First-principles data

Task: estimate the MEAM (force field) result for MgLi₂ (space group Fd-3m, No. 227) (remark: without LO-TO splitting).
Answer: maximum zone-center phonon frequency (no LO-TO splitting) 415 1/cm

Q: What does PBE+D3(BJ) give for rock-salt LaAs (remark: without LO-TO splitting)?
A: The maximum zone-center phonon frequency (no LO-TO splitting) is 131 1/cm.

Q: What does RPBE give for Ga₃AlO₆ (space group Cm, No. 8) (biaxial ε∥ = +0.5%, (100) plane)?
A: The me* is 0.27 m0.

Q: What does r²SCAN give for Cd₃Zn₃STe₅ (space group P3m1, No. 156) (at the lattice parameters of Hg₃Zn₃STe₅)?
A: The average nearest-neighbor distance ⟨dNN⟩ is 2.652 Å and the ⟨d⟩ from the Cd site to its 4 NNs is 2.738 Å.

Task: estimate the GGA-PBE result for MnFe₃PdNi₃ (space group P4mm, No. 99) (remark: doubtful).
Answer: E_form -0.03 eV/atom

Experimentally, unstrained GeS (B16, Pnma) has a band gap of 1.77 eV.
Q: What does HSE06@PBE give for orthorhombic GeS (space group Pnma, No. 62) (uniaxially strained by -1% along [010])?
A: The computed Eg is 1.62 eV.

In experiments on Na3SbSe4 (I-43m), the volume is 26.38 Å³/atom (diffraction).
Task: estimate the GGA-PBEsol result for cubic Na3SbSe4 (space group I-43m).
Answer: volume 26.3 Å3/atom

Task: estimate the PET-OMat-S (machine-learned potential) result for Co5PtNi4 (space group P3m1) (remark: without LO-TO splitting).
Answer: maximum zone-center phonon frequency (no LO-TO splitting) 289 1/cm

Task: estimate the GGA-PBE result for CuHfN₂ (space group P3m1, No. 156).
Answer: cell parameter a 3.252 Å, cell length c 5.201 Å, density 9.414 g/cm3, average nearest-neighbor distance ⟨dNN⟩ 2.026 Å, shortest Cu–neighbor distance in the first coordination shell 1.938 Å and maximum first-shell Cu–neighbour separation r_max 2.106 Å

Q: What does SevenNet-0 (machine-learned potential) give for C14 TiMn₂ (biaxial ε∥ = +2%, (0001) plane)?
A: The E_strain is 6.423 meV/atom and the average of the two in-plane principal stresses (tension taken as positive) is 3.982 GPa.

Task: estimate the SevenNet-l3i5 (machine-learned potential) result for MgCu2-type SrAl₂.
Answer: B0 49 GPa

Q: What does PET-OMat-S (machine-learned potential) give for PbSiGe₂ (space group P1, No. 1) (ordered P1 structure with 58% unlike-atom pairs)?
A: The B0 is 48 GPa.

Task: estimate the GGA-PBE result for TaMo₂ (space group I4/mmm, No. 139).
Answer: volume 16.5 Å3/atom

Task: estimate the LAK result for CuScW₂O₈ (space group P2, No. 3) (remark: doubtful).
Answer: hole effective mass mh* harmonically averaged over directions 2.236 m0

Q: What does PBE+D3(BJ) give for CuGaF₂Cl₂ (space group P4mm, No. 99) (remark: doubtful)?
A: The average nearest-neighbor distance ⟨dNN⟩ is 2.037 Å, the cell length c is 8.296 Å and the ⟨d⟩ from the Ga site to its 4 NNs is 1.916 Å.

Task: estimate the r²SCAN result for double perovskite Y₂CoMnO₆.
Answer: largest atomic spin magnetic moment 3.020 μ_B

Q: What does GGA-PBE give for CdMnSeTe (space group Cm, No. 8) (remark: doubtful)?
A: The hole effective mass mh* harmonically averaged over directions is 0.414 m0.

Q: What does GGA-PBE give for ZrTi2N3 (space group Immm) (-2% biaxial strain in the (001) plane)?
A: The DOS near EF (about ±0.2 eV) is 0.420 states/eV per atom, the E_strain is 14.84 meV/atom and the average of the two in-plane principal stresses (tension taken as positive) is -11.45 GPa.

Task: estimate the PET-OMat-S (machine-learned potential) result for MnNiSb₆ (space group C2/m, No. 12) (remark: without LO-TO splitting).
Answer: maximum zone-center phonon frequency (no LO-TO splitting) 270 1/cm

Task: estimate the GGA-PBEsol result for TiMo3CN3 (space group P3m1) (remark: without LO-TO splitting).
Answer: maximum zone-center phonon frequency (no LO-TO splitting) 696 1/cm

Q: What does PET-OMAD-S (machine-learned potential) give for InGaSe2 (space group I222) (+1.5% biaxial strain in the (001) plane, other dimensions held)?
A: The E_strain is 2.695 meV/atom and the average of the two in-plane principal stresses (tension taken as positive) is 1.135 GPa.

Experimentally, unstrained KF (rocksalt, Fm-3m) has a band gap of 10.7 eV.
Q: What does PBE0@PBE give for KF (space group Fm-3m, No. 225) (+2.4% (001) biaxial strain, out-of-plane dimension fixed)?
A: The computed direct band gap is 8.892 eV.

Task: estimate the GGA-PBEsol result for SnSi₂ (space group P3m1, No. 156).
Answer: B0 69 GPa

Task: estimate the PET-OMAD-S+D3(BJ) (machine-learned potential) result for K₂O₆BrCl (space group R3m, No. 160) (uniaxially strained by +1.2% along [1-100]).
Answer: volume 15.7 Å3/atom